Simulation summary

We ran HSE12s on Mo₄TaN₄ (I4/m) and found that its density of states within about 0.2 eV of the Fermi energy is 0.224 states/eV per atom. When HfCr₂N (Cmmm) is calculated with LDA, the density of states within about 0.2 eV of the Fermi energy is 0.968 states/eV per atom and the ⟨vF⟩ is 2.190 10⁵ m/s. We ran MS2 on PbGeSi (P-3m1) and found that its density of states within about 0.2 eV of the Fermi energy is 0.440 states/eV per atom. We ran HSE06 on ordered MgSe₀.₁₂₅Te₀.₈₇₅ (Fmm2) (+1.5% isotropic strain within the (100) plane) and found that its calculated E_gap is 2.95 eV. We ran r2SCAN on beta-PbO₂ (+1% isotropic strain within the (001) plane) and found that its lattice strain perpendicular to the (001) planes is -0.849 %. We ran HSE06 on IrF4 (Fdd2) (-0.5% biaxial strain in the (100) plane) and found that its highest spin moment of any atom is 0.738 Bohr magnetons. We ran HSE06 on PbCd₂SSe₂ (P3m1) and found that its calculated smallest direct gap is 1.649 eV. We ran PBEsol on BaLa₅O₈ (I-4) (remark: without LO-TO splitting) and found that its highest-frequency Γ mode without LO–TO splitting is 406 cm^-1. When BaPbHfNbO6 (P4/nmm) is calculated with MACE-MPA-0 (machine-learned potential), the atomic volume is 14.4 Å3/atom. When Lu₂S₃ (R-3m) is calculated with r²SCAN+D3(BJ), the calculated E_gap is 2.49 eV. As measured, Lu2S3 (R-3c) has a band gap of 3.44 eV (295 K, optical absorption edge). We ran r2SCAN on AgCu (P4/mmm) and found that its unit-cell edge length a is 2.809 Å, its cell parameter along the c axis is 3.656 Å, its crystallographic density Dx is 9.864 g/cm3, its mean distance to the closest neighbouring atom is 2.700 Å, its shortest Cu–neighbor distance in the first coordination shell is 2.700 Å and its maximum distance from Cu to its first-shell neighbors is 2.809 Å. Experiment gives AgCu (amorphous) a density of 9.75 g/cm³ (metallic glass). We ran MS2 on D019 Fe₃Ge (P6₃/mmc) (-3.6% (0001) biaxial strain, out-of-plane dimension fixed) and found that its density of states within about 0.2 eV of the Fermi energy is 0.530 states/eV per atom, its near-EF spin polarization is -4.77 %, its highest spin moment of any atom is 2.148 Bohr magnetons, its E_strain is 51.70 meV atom⁻¹ and its average in-plane stress (tensile positive) is -22.03 GPa. In the lab, unstrained Fe3Ge (hexagonal kagome, Mn3Sn type, P63/mmc) shows an ordered moment of 2 μB (for Fe). When C₁₆H₂₂O₈ (P-1) (at p = 2 GPa) is calculated with r²SCAN+D3(BJ), the cell parameter along the c axis is 8.860 Å, the crystallographic density Dx is 1.525 g/cm3, the mean distance to the closest neighbouring atom is 1.141 Å, the shortest O–neighbor distance in the first coordination shell is 1.210 Å, the maximum distance from O to its first-shell neighbors is 1.455 Å and the (V − V0)/V0 is -10.17 %. When C16H22O8 (P-1) is measured, a = 7.752, b = 9.354, c = 6.814 Å (293 K, X-ray diffraction, on the paper's own axes). We ran PBEsol on CdFe2O4 (Imma) and found that its atomic volume is 11.3 Å3/atom. When ScBiIn₂O₆ (P-6m2) is calculated with PBEsol, the atomic volume is 14.0 Å3/atom. We ran PET-OMat-S (machine-learned potential) on Co₂CuIn₄ (C2/m) (remark: doubtful: it relaxed to a cell whose proportions differ from the given one's by over 8%) and found that its ΔHf is 0.20 eV/atom.